Calculated properties

According to DFT-r2SCAN, orthorhombic PbHg₃Te₄ (lead mercury telluride) (Amm2) has a density of electronic states g(E) within roughly 0.2 eV on either side of the Fermi level of 0.229 states/eV per atom.
At the PBEsol+DMFT level, orthorhombic HfV₂C₂ (hafnium vanadium carbide) (Immm) shows a calculated VBM–CBM gap of 0.00 eV.
According to DFT-r2SCAN, orthorhombic Mo₂IrCo₂Pt₃ intermetallic (Pmm2) has a density of electronic states g(E) within roughly 0.2 eV on either side of the Fermi level of 0.618 states/eV per atom, a near-EF spin polarization of 13.60 %, a modulus of rigidity (Hill average) of 114.7 GPa, an aggregate Young's modulus Y (VRH) of 300.9 GPa, a largest local spin magnetic moment μ_spin of 2.122 μ_B and a Poisson's ratio (Hill) of 0.312.
As measured, unstrained BiOF (P4/nmm) has a band gap of 3.4 eV. At the HSE06+D3 level, BiOF (R-3m) (+1.5% shear strain between [1-100] and [0001]) shows a calculated VBM–CBM gap of 4.30 eV.
At the HISS+SOC level, trigonal Ta₄Mo₂C₃ (tantalum molybdenum carbide) (P3m1) (at the lattice parameters of Ta₄Cr₂C₃) shows a calculated VBM–CBM gap of 0.00 eV.
According to PET-OMat-S (machine-learned potential), rhombohedral Fe₄ZnGa₃ intermetallic (R-3m) (-2.4% strain applied along the [1-100] axis) has a strain energy of -11.06 meV per atom and a uniaxial stress (+ tensile, − compressive) of 1.098 GPa.
At the DFT-HSE06 level, RuCoNi2Si8 (R-3m) (at 6 GPa) shows an atomic volume of 12.8 Å³ per atom.
At the DFT-r2SCAN level, cubic Mn₈O (manganese oxide) (Fm-3m) (remark: doubtful: the cell isn't fully relaxed) shows a density of electronic states g(E) within roughly 0.2 eV on either side of the Fermi level of 0.864 states/eV per atom, a near-EF spin polarization of -61.34 % and a largest local spin magnetic moment μ_spin of 3.865 μ_B.
At the HSE06+D3(BJ) level, triclinic C₁₀H₂₂MgN₄O₁₆P₄ (P-1) (remark: doubtful) shows an electron effective mass m* of 6.25 m₀.
According to DFT-PBEsol, trigonal Sn₂Zr₂S₇Se (P3m1) has an electron effective mass m* of 0.65 m₀.
At the PBEsol+SOC level, trigonal Mn₂W₇ intermetallic (P-3m1) shows a magnetic moment per atom of 0.31 μ_B/atom.
According to DFT-r2SCAN, Mg2Pd5Ag3Au2 (Cm) (at 7.5 GPa) has an atomic volume of 15.3 Å³ per atom.
According to DFT-r2SCAN, hexagonal uranium arsenide (P6₃/mmc) (relaxed from the NiAs structure type) (remark: doubtful: the cell isn't fully relaxed; without LO-TO splitting) has a highest optical phonon frequency at Γ of 173 cm^-1.
As measured, unstrained Hf2Ge (I4/mcm) has a band gap of 0 eV (metallic, no gap). According to DFT-PBEsol, tetragonal Hf₂Ge (hafnium germanide) (I4/mcm) (-1.5% strain applied along the [110] axis) has a calculated VBM–CBM gap of 0.00 eV.
At the DFT (LDA) level, Mg2RuH6 (Fm-3m) (at 3 GPa) shows a calculated VBM–CBM gap of 3.02 eV.
At the DFT-PBEsol level, hexagonal BaCaSbH (P6₃mc) shows a min. optical phonon freq. at Γ (imag. as negative) of 44.98 cm^-1.
At the rVV10 level, orthorhombic C₂Cl₄N₃P (Cmcm) (+1% isotropic strain within the (001) plane) (remark: doubtful) shows an electron effective mass m* of 3.81 m₀.
According to HISS, rhombohedral dysprosium oxyfluoride has an atomic volume of 13.2 Å³ per atom.
According to DFT-HSE06, trigonal LiGeBiSe₃ (P3m1) has an atomic volume of 23.8 Å³ per atom.
At the SCAN+rVV10 level, NbTe2 (Fmm2) shows a density of electronic states g(E) within roughly 0.2 eV on either side of the Fermi level of 0.886 states/eV per atom and an average electron speed at the Fermi level of 2.694 10⁵ m/s.
Measurements on CH4N2S (P21/c) at ambient pressure find a volume of 11.88 Å³/atom (diffraction). At the rVV10 level, monoclinic thiourea (P2₁/c) (pressurized to 4 GPa) shows an atomic volume of 9.8 Å³ per atom.
At the PET-OMat-S (machine-learned potential) level, tetragonal Fe₂CoPd intermetallic (I4/mmm) (remark: without LO-TO splitting) shows a highest optical phonon frequency at Γ of 249 cm^-1.
At the DFT (LDA) level, monoclinic Ca₂ScIn₃O₈ (calcium scandium indium oxide) (Cm) (remark: doubtful: it includes the strain energy of another functional's geometry) shows a formation energy of -2.71 eV per atom.
According to DFT-PBEsol, hexagonal chromium titanium aluminum carbide (P6₃/mmc) has a polycrystalline transverse sound velocity of 5.149 km/s and a Debye temperature (elastic) of 770.6 K.
At the DFT-PBEsol level, tetragonal Hf₃ZrO₈ (hafnium zirconium oxide) (P-4m2) (-1% isotropic strain within the (110) plane) shows a lattice parameter along the a axis of 3.550 angstrom, a unit cell dimension c of 10.18 angstrom, a ρ_calc of 9.766 g/cc, a mean nearest-neighbour (NN) spacing of 2.063 angstrom, a d_min(Zr–first shell) of 2.071 angstrom and a longest Zr–X distance (X = first-shell neighbor) of 2.071 angstrom.
According to DFT-HSE06, monoclinic Ca₅MnSe₆ (calcium manganese selenide) (C2/m) has a magnetic moment per atom of 0.42 μ_B/atom.
According to rev-vdW-DF2, dehydroxylated pyrophyllite (Al₂Si₄O₁₁) (P-1) has a harmonic average of the effective mass of holes over crystal directions of 4.040 m₀.
At the MACE-MPA-0 (machine-learned potential) level, rhombohedral GaAl₆P₇ (gallium aluminum phosphide) (R3m) shows a C44 of 38.05 GPa, a Poisson's ratio (Hill) of 0.297, an empirically estimated Vickers hardness of 6.602 GPa, a polycrystalline P-wave velocity of 7.687 km/s, a polycrystalline transverse sound velocity of 4.127 km/s and a Debye temperature (elastic) of 499.5 K.
At the DFT-r2SCAN level, rhombohedral Sn₇Pb₂Si₅ (tin lead silicide) (R3m) (at the lattice parameters of Sn₇Ge₂Si₅) shows a density of electronic states g(E) within roughly 0.4 eV on either side of the Fermi level of 0.142 states/eV per atom.
At the DFT-HSE06 level, trigonal AuCu₂InSn₄ intermetallic (P-3m1) shows a calculated VBM–CBM gap of 0.00 eV.
According to DFT-r2SCAN, La2FeNiO6 (R-3) (remark: doubtful: the run may have ended in a false, metastable or unconverged electronic or spin state) has a density of electronic states g(E) within roughly 0.2 eV on either side of the Fermi level of 0.471 states/eV per atom, a near-EF spin polarization of -99.88 % and a largest local spin magnetic moment μ_spin of 2.103 μ_B.
According to revTPSS, tetragonal Nb₂Mo₂AgCu₃ intermetallic (P4mm) has a calculated VBM–CBM gap of 0.00 eV.